First-principles data

Crystal; Symmetry; System; measured; Functional; Remark; Result
K4AgCl5; I4; -; -; HLE16; -; calculated smallest direct gap 5.649 eV
Cr2CuAgSbS6; C2; -; -; PBEsol+SOC; -; "largest spin moment on one atom 2.683 μB; largest orbital moment on one atom, in size 0.027 μB"
Cl3 Rb1 Sr1; Pnma; (001) surface, 3.8 Å thin film; -; HISS; -; electron affinity 1.70 eV
Sc4RuZnGa2; R-3m; (10-10) surface, 5.3 Å film; -; HSE; -; density of states within about 0.2 eV of the Fermi level 0.479 states/eV per atom
FeCoPt; P-6m2; -; -; r²SCAN; -; calculated band gap 0.00 eV
Al2 Ga2 S1 Te5; P1; -; -; r²SCAN; -; volume 30.5 Å³/atom
Al3 Y4 Zn1; P4/mmm; (110) surface, 5.0 Å thin film; -; HSEsol; -; work function 3.10 eV
Ir2 Sn3 Ti3; P-62m; Nb incorporated on the Ti sublattice, 1 in every 9 substituted; -; r²SCAN; -; density of states within about 0.4 eV of the Fermi level 0.665 states/eV per atom
Fe5Sn7; I4mm; -; -; r²SCAN; -; "lattice constant a 8.502 Å; lattice constant c 6.543 Å"
α-NiMoO4; C2/m; -; band gap = 2.2 eV, ordered moment = 1.45 μB (for Ni, 1.5 K, neutron powder diffraction); HISS; -; "calculated widest gap near the Fermi level 4.998 eV; calculated gap between filled and empty levels 4.998 eV; largest spin moment on one atom 1.769 μB"
Al1 Fe2 Zn1; I4/mmm; neutral Fe vacancy, 36-atom supercell, referenced to the pure elements; -; GGA-PBEsol; -; defect formation energy 1.12 eV
Ag2 In2 S3 Se1; C2; -; -; N12-SX; -; "calculated widest gap near the Fermi level 1.350 eV; calculated gap between filled and empty levels 1.350 eV"
Ta2Fe3Co; P63/mmc; -; -; EAM (force field); without LO-TO splitting; top optical phonon 428 cm-1
Al3 Ru1 Sc2; P63/mmc; Cd incorporated on the Al sublattice, with 16.7% cadmium; -; r²SCAN; -; "lattice constant a 5.299 Å; lattice constant c 8.636 Å; mean distance from the doped site to its 6 nearest neighbours 2.716 Å; change in volume per atom 2.370 %"
Cs2PoAt6; Fm-3m; (111) surface, 20.7 Å film; -; HSE; -; "mean distance to the nearest neighbour 3.348 Å; distance between the film's outermost nuclei 17.76 Å; shortest distance between two atoms 3.081 Å"
Zn; R-3m; Cd substituting for Zn (site 1 of 2), 16.7% Cd; -; HLE17; -; density of states within about 0.4 eV of the Fermi level 0.282 states/eV per atom
MgYAuAg; -; (110) film, about 7 Å thick; -; HSEsol; -; calculated band gap 0.00 eV
Al4 Ca2 La1 Si4 Y1; C2/m; -; -; GGA-PBEsol; -; "density of states within about 0.4 eV of the Fermi level 0.420 states/eV per atom; shear modulus (Hill average) 50.92 GPa; Young's modulus (Hill average) 122.8 GPa; highest zone-centre vibration of the computed cell 457.8 cm⁻¹; energy of mixing from CaLaAl2Si2 and CaYAl2Si2 in the P-3m1 structure 4.645 meV/atom; Poisson's ratio (Hill average) 0.206"
Ag3 Mn1 Se4; I-42m; Re incorporated on the Mn sublattice, 1 in every 4 substituted; -; HSE; -; "net spin moment of the cell 8.009 μB; largest spin moment on one atom 4.042 μB"
Ca4N2BrI; R-3m; Te substituting for Br, 1 in 4; -; r²SCAN; doubtful: the moment doesn't fit the electron count, so bands are partly filled on this k-mesh; "net spin moment of the cell 0.775 μB; largest spin moment on one atom 0.172 μB"
Ga8SeS7; Cm; -; -; r2SCAN+D3(BJ); -; energy of formation -0.80 eV/atom
Ca1 Ir1 Y1; F-43m; (110) surface, 21.4 Å thin film; -; optB86b-vdW; doubtful: it includes the strain energy of another functional's geometry; surface energy 1.08 J/m2
H3 Li3 N2; Pm; S incorporated on the N sublattice (4-fold site), 1 in every 8 substituted; -; HSE; doubtful: a hybrid seldom loses a moment, so this one has probably kept a false state from its start; "calculated widest gap near the Fermi level 2.703 eV; calculated gap between filled and empty levels 0.000 eV; net spin moment of the cell 0.000 μB; largest spin moment on one atom 0.000 μB"
Au1 La1 Si3 Y1; Fmmm; Cd incorporated on the Au sublattice, 1 in every 4 substituted; -; vdW-DF-C09; doubtful: it includes the strain energy of another functional's geometry; substitution energy 1.57 eV